Simulation summary

CsRbK4Cl6 (space group #12) by PBEsol (remark: doubtful) → directionally averaged hole effective mass (harmonic mean) 1.866 m0
Sr2PtAuIn12 (space group #139) by PET-OMAD-S (machine-learned potential) → isotropic shear modulus μ (Hill approximation) 15.97 GPa, VRH-averaged elastic modulus E 43.29 GPa, elastic constant C11 69.97 GPa, elastic constant C12 35.25 GPa, elastic constant C13 41.66 GPa, elastic constant C33 70.96 GPa
YbNiIn2 (space group #63) by r2SCAN (remark: doubtful) → electronic DOS in a window of about ±0.2 eV centered on the Fermi energy 2.374 states/eV per atom
In4Te2SeS (space group #160), ε_biax = +2.25% in the (0001) plane by HSE06+D3 → average volume per atom 32.9 Å³ per atom
Zr2VGe6 (space group #21) by r2SCAN+SOC → average volume per atom 16.9 Å³ per atom
GaAlSe3 (space group #36) by DD-RSH-CAM → calculated band gap Eg 2.06 eV
AgZn5 (space group #65) by SOGGA → average volume per atom 14.2 Å³ per atom
Zr4BN3 (space group #221), at p = 4 GPa by LDA → electronic DOS in a window of about ±0.2 eV centered on the Fermi energy 0.318 states/eV per atom
BaZrPd2Sb2 (space group #164) by LDA → electronic DOS in a window of about ±0.2 eV centered on the Fermi energy 0.479 states/eV per atom
Zr2SnSSe5 (space group Cm), +0.8% biaxial strain in the (001) plane by BEEF-vdW → average volume per atom 28.8 Å³ per atom
SbIn3S4Te2 (space group Cm), -0.8% uniaxial strain along [001] by HSE06 → calculated minimum vertical band gap 2.316 eV
HfTeSe4 (space group #12) by evGW0@r2SCAN → calculated minimum vertical band gap 1.078 eV
infinite-layer SrCuO2 (space group #123), ε_biax = -2.4% in the (100) plane by r2SCAN → c 3.366 Å, theoretical density 5.969 g cm⁻³, average nearest-neighbor distance ⟨dNN⟩ 2.085 Å, smallest first-neighbour distance of strontium 2.543 Å, first-shell Sr bond distance (max.) 2.603 Å, relative change in the (100) interplanar spacing 1.655 % [lab value: unstrained SrCuO2 (Cmcm): density = 5.32 g/cm³ (single crystal, X-ray density); unstrained SrCuO2 (P4/mmm): a = 3.926, c = 3.432 Å (powder)]
Zr2Ru3Ni (space group R-3m) by r2SCAN → theoretical density 9.598 g cm⁻³, average nearest-neighbor distance ⟨dNN⟩ 2.675 Å, lattice parameter along the a axis 5.152 Å, c 12.29 Å, mean Ru-site bond distance (CN = 6) 2.561 Å
TlKIn2O2 (space group #8) by optB88-vdW → E_form -1.10 eV per atom
TaMoCo3Ni3 (space group #38) by HSE06 → electronic DOS in a window of about ±0.2 eV centered on the Fermi energy 0.290 states/eV per atom, isotropic shear modulus μ (Hill approximation) 123.0 GPa, VRH-averaged elastic modulus E 320.5 GPa, Poisson's ratio (Voigt–Reuss–Hill average) 0.303, speed of sound (longitudinal, polycrystalline) 6.164 km s⁻¹, transverse acoustic velocity vT in polycrystalline form 3.276 km s⁻¹